According to a Pourbaix diagram (r2SCAN+U, with tabulated energies of ions and oxides), LuCuO3 [Pnma] (pH: 7) has an aqueous decomposition free energy ΔG_pbx at 1.23 V and pH 7 of 0.16 eV atom⁻¹, a fraction of atoms, not counting oxygen and hydrogen, that pass into solution or the gas phase at pH 7 and a potential of 1.23 V of 50 % and a volume ratio of oxygen-containing solid products to the parent phase at pH 7 and 1.23 V of 0.4. At the a Pourbaix diagram (r2SCAN, with tabulated energies of ions and oxides) level, cotunnite-type CaF2 (pH: 7) shows an aqueous decomposition free energy ΔG_pbx at 1.23 V and pH 7 of 0.19 eV atom⁻¹, a fraction of atoms, not counting oxygen and hydrogen, that pass into solution or the gas phase at pH 7 and a potential of 1.23 V of 100 % and a volume ratio of oxygen-containing solid products to the parent phase at pH 7 and 1.23 V of 0.0.